| Compound | Space group | Functional | Remark | Energy of formation [eV/atom] | lab value |
|---|---|---|---|---|---|
| CsInBr3 | Fm-3m | DFT (r2SCAN) | - | -1.5 | - |
| CsRbKSb | F-43m, no. 216 | hybrid DFT (HSE06) | - | -0.4 | - |
| ZrNb2Si2C5 | R3m, no. 160 | r2SCAN-L | - | 0.0 | - |
| TiPtAuZn | I-4m2, no. 119 | DFT-PBEsol | - | -0.5 | - |
| Y2Sc2GaN5 | Immm, no. 71 | SCAN | doubtful: it includes the strain energy of another functional's geometry | -1.6 | - |
| CaOs2As2 | I4/mmm, no. 139 | DFT-PBEsol | - | -0.3 | - |
| SrCu2Al3 | P6/mmm, no. 191 | DFT-PBEsol | - | -0.3 | - |
| Pd2GaAl2 | P-3m1, no. 164 | SevenNet-l3i5 (machine-learned potential) | - | -0.7 | - |
| Cs3RbAu2P2 | Pm, no. 6 | r2SCAN+SOC | - | -0.6 | - |
| AuCu | P-6m2, no. 187 | PET-OMAD-S (machine-learned potential) | - | 0.0 | AuCu (P4/mmm): formation enthalpy -18 kJ/mol |
| Mg2ScPt3 | P4/mmm, no. 123 | DFT (r2SCAN) | - | -1.1 | - |
| In2BNAs2 | P3m1, no. 156 | DFT (r2SCAN) | - | 0.0 | - |
| Pd2Si | P4/nmm | MS1 | - | -0.6 | Pd2Si (P-62m): formation enthalpy -240 kJ/mol (298 K) |
| zirconium germanate (ZrGeO4) | I4_1/amd, no. 141 | r2SCAN+rVV10 | doubtful: it includes the strain energy of another functional's geometry | -2.9 | - |
| Mo4N3 | I4/mmm | DFT (r2SCAN) | - | -0.2 | - |
| K5AuI4 | C2/m, no. 12 | vdW-DF3-opt1 | doubtful: it includes the strain energy of another functional's geometry | -1.5 | - |